GaSc3 (Pm-3m, no. 221); r²SCAN; lattice constant a 4.376 Å; density 4.054 g/cm³; mean distance to the nearest neighbour 3.094 Å; shortest distance between two atoms 3.094 Å
CsLi2Sb (Pmmn, no. 59); r2SCAN+SOC; mean electron mass 0.28 electron masses
MgYTl, (10-10) film, about 13 Å thick, with In for the outermost Tl; GGA-PBEsol; density of states within about 0.2 eV of the Fermi level 0.683 states/eV per atom
skippenite (Bi2Se2Te), point defect Br_Se, 1 in 14; HSE06+D3(BJ); calculated widest gap near the Fermi level 1.133 eV; calculated gap between filled and empty levels 0.000 eV [measured: undoped Bi2Se2Te (alloy, R-3m): band gap 0.25 eV (ARPES at 10-80 K)]
C2HfN3Ti4 (I4mm, no. 107); r²SCAN; volume 10.3 Å³ per atom
Ba2LaIrO6 (R-3), F substituting for O, 1 in 18; r2SCAN+rVV10 (remark: doubtful: it includes the strain energy of another functional's geometry); substitution energy -1.28 eV
MoPd7 (Fmmm, no. 69), point defect Cu_Pd (next to 2 Mo and 10 Pd), 1 in 28; r2SCAN+SOC; density of states within about 0.4 eV of the Fermi level 0.901 states/eV per atom
SZr2 (P63/mmc, no. 194); GGA-PBEsol; density of states within about 0.4 eV of the Fermi level 0.604 states/eV per atom
Ca5Mg4Al (P4/mmm); GGA-PBEsol (remark: without LO-TO splitting); top optical phonon 215 cm⁻¹
Ga5NiPdSr(010) surface (Imm2, no. 44), 17.8 Å film; DFT-LDA (remark: doubtful: it includes the strain energy of another functional's geometry); surface energy 1.32 J/m²
Mo3Ti (Fm-3m, no. 225); r²SCAN; lattice constant a 6.290 Å
GeNb2Ni2Si (P4mm, no. 99), point defect Ti_Nb (next to 4 Ge, 4 Nb, 4 Ni and 1 Si), 1 in 8; r2SCAN+SOC; substitution energy -0.31 eV
AgBr2I(100) surface (C2/m, no. 12), 14.7 Å film; DFT-LDA; electron affinity 5.52 eV
2H-S2Sn, two-dimensional crystal, 2 layers; PBEsol+D3(BJ); calculated band gap 1.51 eV [measured: S2Sn (P-3m1): band gap 2.27 eV (monolayer)]
Sn2V(101) surface (I4/mcm, no. 140), 4.1 Å film; GGA-PBEsol; surface energy 0.96 J/m²
PtPdNi2Si2 (P4mm), Cu substituting for Ni, 1 in 8; r²SCAN; lattice constant a 3.550 Å; lattice constant c 6.037 Å; mean distance from the doped site to its 12 nearest neighbours 2.557 Å; change in volume per atom 0.726 %